{"formula": "fluorite-type NiSi2", "xc": "MACE-MPA-0 (machine-learned potential)", "bulk modulus [GPa]": 164}
{"formula": "CeRu2Si2", "sg": "I4/mmm", "case": "-1% uniaxial strain along [100]", "measured": "unstrained CeRu2Si2 (I4/mmm): a = 4.185, c = 9.794 Å (diffraction)", "xc": "GGA-PBEsol", "lattice constant c [Å]": 9.614, "density [g/cm³]": 8.011, "mean distance to the nearest neighbour [Å]": 2.520, "shortest distance from Si to its first shell of neighbours [Å]": 2.363, "longest distance from Si to its first shell of neighbours [Å]": 2.519, "mean transverse strain [%]": 0.363}
{"formula": "ordered Mg0.75Zn0.25O", "sg": "P4/mmm, #123", "case": "-4.5% [001] uniaxial strain", "xc": "HSE06@PBE", "calculated band gap [eV]": 5.2}
{"formula": "In2P3", "sg": "C2/m, #12", "xc": "GGA-PBE", "calculated band gap [eV]": 0.0}